Simulation summary

VAgK₂Se₄(100) surface (Fddd), 5.9 Å thin film by HSE -> IP 4.25 eV
ordered Hf₀.₇₅Zr₀.₂₅S₂ (R3̄m), two-dimensional structure, 1-layer-thick film by rev-vdW-DF2 -> energy of cleavage 0.28 J/m^2
Pt₅Cr (P6̄2m) by PET-OMat-S (machine-learned potential) -> ΔHf -0.10 eV/atom
GaIn₃P₂As₂ (P4̄m2), lead-on-indium substitution (Pb_In) (site 3 of 3), 1 out of 12 by HSE -> theoretical largest spacing between adjacent energy levels near the Fermi level 0.380 eV, theoretical HOMO-LUMO gap 0.000 eV
Al₃Ga₃N₂P₄ (Pm), lead-on-gallium substitution (Pb_Ga) (next to 3 N), 1 out of 6 by HSE -> theoretical largest spacing between adjacent energy levels near the Fermi level 0.393 eV, theoretical HOMO-LUMO gap 0.000 eV
AuInTe2 (P21) by optB88-vdW -> direction-averaged hole mass mh (harmonic mean) 0.370 m_e
ZnMn₄Ta (F4̄3m), neutral antisite manganese on the zinc sublattice (Mn_Zn), 24-atom host supercell by HSE (remark: doubtful) -> near-Fermi-level density of states (DOS, window half-width ≈ 0.4 eV) 0.500 states/eV per atom, total spin magnetic moment of the cell 39.39 μB
SnHf₃O₈ (P2), sulfur-on-oxygen substitution (S_O) (site 1 of 4), 1 out of 16 by MACE-MPA-0 (machine-learned potential) -> substitutional energy 4.87 eV
ZnSrO₂ (Pnma) by HSE12 -> theoretical energy gap 4.35 eV; vs experimental value: ZnSrO2 (Pnma): band gap = 3.95 eV (nanostructure, optical absorption edge)
Ga₃CuIr₄ (I4/mmm) by HISS -> theoretical energy gap 0.00 eV
Sn₂CdBeAs₄ (I4̄), silicon-on-tin substitution (Si_Sn) (site 2 of 2), 1 out of 8 by LDA (remark: doubtful: it includes the strain energy of another functional's geometry) -> substitutional energy -0.08 eV
ordered GaSe₀.₅S₀.₅ (R3m), two-dimensional structure, number of layers: 3 by HSE06@PBE -> theoretical minimum vertical band gap 2.321 eV
Al₅Co(101̄0) surface (P3̄m1), 9.7 Å thin film by EAM (force field) -> surface formation energy 1.09 J/m^2
Al2O3 (Pbcn), Zn substituting for Al, 1 in 16 by LMBJ -> total spin magnetic moment of the cell 1 μB, maximum site-projected spin moment 0.294 μB
Fe3Co5Pd2 (P3m1) by SevenNet-0 (machine-learned potential) -> c44 3.59 GPa, νH 0.429
TaW2Mo (Imm2) by optB86b-vdW -> theoretical energy gap 0.00 eV
Ga₂Mn₂Sc₂C(100) surface (C2/m), 8.7 Å thin film by GGA-PBEsol (remark: doubtful) -> E_vac − EF 3.99 eV
Sc2InGaN4 (R3m), neutral Ga vacancy, 32-atom cell by GGA-PBEsol (remark: doubtful: the moment doesn't fit the electron count, so bands are partly filled on this k-mesh) -> total spin magnetic moment of the cell 1.503 μB, maximum site-projected spin moment 0.373 μB
Mg4Ag5Zn, (110) film, about 9 Å thick, with Al for the outermost Mg by GGA-PBEsol -> near-Fermi-level density of states (DOS, window half-width ≈ 0.2 eV) 0.341 states/eV per atom
Rh₃Ta(0001) surface (P6₃/mmc), 13.3 Å thin film by HSE -> E_vac − EF 4.80 eV
Ag (Cmcm) by r²SCAN (remark: doubtful: the k-mesh, or the interpolation on it, may be too coarse) -> cell length a 2.883 angstrom, unit-cell parameter b 5.038 angstrom, lattice constant c 9.529 angstrom, avg. NN distance rNN 2.883 angstrom
HgCd₄Mg₂Se₇ (R3m), arsenic-on-selenium substitution (As_Se) (site 3 of 7), 1 out of 28 by r²SCAN (remark: doubtful: the moment doesn't fit the electron count, so bands are partly filled on this k-mesh) -> total spin magnetic moment of the cell 0.556 μB, maximum site-projected spin moment 0.134 μB
Ni₃Co₃W₂(101̄0) surface (R32), 9.7 Å thin film by r2SCAN+rVV10 (remark: doubtful: it includes the strain energy of another functional's geometry) -> surface formation energy 3.31 J/m^2
V₃BaO₈ (P2₁/m), chlorine-on-oxygen substitution (Cl_O) (site 6 of 6), x_Cl = 3.12% by r2SCAN+D3(BJ)-ATM -> theoretical HOMO-LUMO gap 0.640 eV